Simulation summary

Formula	Symmetry	Case	Theory	Remark	Result	expt.
Ba2Cu	P-3m1	-	DFT (LDA)	-	cell volume per atom 42.2 Å3/atom	-
NbTa$_{2}$Mo$_{6}$	P$\bar{3}$1m	-	DFT-PBEsol	-	B$_{0}$ 254 GPa	-
elemental manganese	R$\bar{3}$m	+2% (0001) biaxial strain	MS-B86bl	-	DOS near E$_{F}$ (about ±0.2 eV) 1.382 states/eV per atom; average electron speed at the Fermi level 2.798 10⁵ m/s; ΔE vs. the undeformed cell 12.02 meV per atom; mean in-plane normal stress in the tension-positive convention 10.06 GPa	-
Ti$_{3}$C$_{2}$	R$\bar{3}$c	lattice parameters set to Mo$_{3}$C$_{2}$ values	DFT-HSE06	-	DOS near E$_{F}$ (about ±0.2 eV) 0.415 states/eV per atom	-
γ′-Pt$_{3}$Al	-	-2.25% axial strain in the [111] direction	DFT-HSE06	-	DOS near E$_{F}$ (about ±0.2 eV) 0.526 states/eV per atom; average electron speed at the Fermi level 4.686 10⁵ m/s; ΔE vs. the undeformed cell 6.687 meV per atom; σ$_{uniaxial}$ (tensile > 0) -6.972 GPa	-
ZrPb$_{2}$	Cmcm	-	DFT-HSE06	-	lowest zone-centre optic mode frequency (negative when imaginary) 44.38 cm⁻¹	-
15R-ZnS	R3m	-0.8% biaxial strain in the (0001) plane	DFT-PBEsol	-	cell volume per atom 19.0 Å3/atom	unstrained ZnS (15-layer polytype, R3m): volume 19.85 Å³/atom (diffraction)
Li2Cu	P4/mmm	-	MACE-MPA-0 (machine-learned potential)	-	isotropic shear modulus μ (Hill approximation) 12.03 GPa; Young's modulus (Voigt–Reuss–Hill average) 31.56 GPa; single-crystal elastic constant C11 50.65 GPa; single-crystal elastic constant C12 13.07 GPa; single-crystal elastic constant C13 22.07 GPa; single-crystal elastic constant C33 36.23 GPa	-
Cu$_{3}$TaS$_{2}$Te$_{2}$	Cmm2	-1.5% axial strain in the [010] direction	DFT-r2SCAN	-	static ε$_{r}$ 7.6	-
Nb$_{3}$Ru	Fm$\bar{3}$m	-	AM05+SOC	-	DOS near E$_{F}$ (about ±0.2 eV) 0.565 states/eV per atom	-
TiAlO3 (titanium aluminum oxide)	R-3, no. 148	-0.5% biaxial strain parallel to (0001)	DFT-PBEsol	-	net magnetic moment μ 0.20 μB/atom	-
Sr$_{2}$CoPdN	P4/mmm	-	DFT-HSE06	-	DOS near E$_{F}$ (about ±0.4 eV) 0.303 states/eV per atom	-
Ba$_{2}$V$_{3}$O$_{9}$	P2$_{1}$	+0.75% axial strain in the [001] direction	DFT-PBEsol	-	net magnetic moment μ 0.07 μB/atom	-
Fr$_{2}$S$_{3}$	Cmc2$_{1}$	-	DFT-HSE06	-	calculated electronic band gap 2.42 eV	-
BaSrZn2SiSn	P3m1	-	DFT (LDA)	-	enthalpy of formation -0.47 eV atom⁻¹	-
GaAl$_{2}$N$_{3}$	I$\bar{4}$m2	+1.6% axial strain in the [100] direction	DFT-PBEsol	without LO-TO splitting	highest Γ-point phonon frequency 752 cm⁻¹	-
rhombohedral tetraaluminium tricarbide	-	-1.5% (11$\bar{2}$0) biaxial strain	DFT-HSE06	-	calculated electronic band gap 1.94 eV	unstrained Al4C3 (R-3m): band gap 2.3 eV (single crystal, optical absorption)
TeSe$_{2}$	C2	uniaxial [010] strain of -3%, laterally clamped	HSE06+D3	-	calculated E$_{g}$ (direct) 1.705 eV; ΔE vs. the undeformed cell 1.881 meV per atom; σ$_{uniaxial}$ (tensile > 0) -0.609 GPa	-
MgGa$_{2}$	P6/mmm	-	vdW-DF3-opt2	-	cell volume per atom 18.5 Å3/atom	MgGa2 (P63/mmc): volume 19.01 Å³/atom (diffraction)
TiMoS$_{4}$	R3m	-	r2SCAN+D3(BJ)	-	D$_{calc}$ 4.107 g/cm^3; mean nearest-neighbour (NN) spacing 2.412 Å; a-axis lattice constant 3.244 Å; unit cell dimension c 36.20 Å; average nearest-neighbor distance at the 6-coordinate Ti site 2.408 Å	-
NbV$_{2}$Mo	F$\bar{4}$3m	-	DFT-PBEsol	-	lowest zone-centre optic mode frequency (negative when imaginary) 208.8 cm⁻¹; λ 0.795; electronic mean free path at T = 300 K 3.520 nm	-
Cu$_{2}$NiSiS$_{3}$Te	Cm	-	PBEsol+SOC	-	net magnetic moment μ 0.18 μB/atom	-
ordered InSe$_{0.75}$S$_{0.25}$	R3m	uniaxial [11$\bar{2}$0] strain of +1%, laterally clamped	MACE-MPA-0+D3(BJ) (machine-learned potential)	-	ΔE vs. the undeformed cell 0.615 meV per atom; σ$_{uniaxial}$ (tensile > 0) 0.667 GPa	-
HfPt$_{2}$O$_{6}$	P$\bar{3}$1m	-	MACE-MPA-0+D3(BJ) (machine-learned potential)	-	cell volume per atom 11.6 Å3/atom	-
Rb2BrI	R-3m	-	RS-DDH	-	calculated electronic band gap 6.24 eV	-
rhombohedral barium titanium oxide	R3m	+0.5% axial strain in the [11$\bar{2}$0] direction	rigid-ion Morse (force field)	doubtful	ΔE vs. the undeformed cell 0.226 meV per atom; σ$_{uniaxial}$ (tensile > 0) 1.170 GPa	-
LuNi2Si2	I4/mmm	-1% uniaxial strain along [100]	DFT-r2SCAN	-	cell volume per atom 14.2 Å3/atom	-
ordered Co$_{5}$Si$_{0.5}$Ge$_{0.5}$	Imm2	-	N12	-	DOS near E$_{F}$ (about ±0.4 eV) 1.321 states/eV per atom; electron spin polarization in an energy window around E$_{F}$ -46.64 %; maximum local spin moment 1.237 μB	-
Sr$_{2}$MnTeO$_{6}$	Fm$\bar{3}$m	-	TASK	not the ground state	maximum local spin moment 4.504 μB	-
AgBi$_{2}$AsS$_{2}$	I$\bar{4}$m2	under an applied pressure of 1 GPa	DFT-HSE06	without LO-TO splitting	highest Γ-point phonon frequency 235 cm⁻¹	-
ZrSn$_{2}$S$_{5}$Se	P3m1	-	PET-OMat-S+D3(BJ) (machine-learned potential)	without LO-TO splitting	highest Γ-point phonon frequency 350 cm⁻¹	-
InBiSb$_{2}$O$_{6}$	Pc	-	DFT-r2SCAN	-	average ε$_{∞}$ 4.490; long-wavelength refractive index n$_{∞}$ averaged over polarisation directions 2.119	-